First-principles data

crystal, symmetry, case, measured, theory, remark, result
WNbS₃Se, P3m1, -, -, vdW-DF, doubtful, mean density of states in a window of roughly ±0.4 eV centred on E_F 0.401 states/eV per atom
ordered Zr₁.₅Ti₀.₅N, Amm2, -, -, RPBE, -, mean density of states in a window of roughly ±0.4 eV centred on E_F 0.534 states/eV per atom
elemental rhodium, -, "thin (111)-oriented layer, thickness ~11 Å, Ni replacing the outermost Rh atoms", -, RPBE, -, calculated band gap E_g 0.00 eV
ε-indium(II) selenide, -, "free-standing 2D crystal, 1 monolayer", -, PBE+D3(BJ), -, average distance from each atom to its closest neighbor 2.662 angstrom; geometric thickness (center to center of the outermost atoms) 5.391 angstrom; a-axis length 4.027 angstrom
BiInPCl, R3m, "free-standing 2D crystal, number of layers: 2", -, PBE+D3(BJ), doubtful, work function 5.40 eV
MoSTe, -, free-standing 2D crystal, -, HSE06@PBE, doubtful, E_vac − E_VBM 6.04 eV
alpha-cristobalite silicon(IV) oxide (1 0 0), P4₁2₁2, film thickness 10.1 Å, "bulk SiO2 (P42/mnm): optical gap 8.75 eV (single crystal, 290 K, optical absorption threshold)", HSE06, -, calculated minimum direct band gap 3.925 eV
PtOsO₄ (0 1 0), Cmmm, film thickness 12.9 Å, -, AM05, -, work function 6.19 eV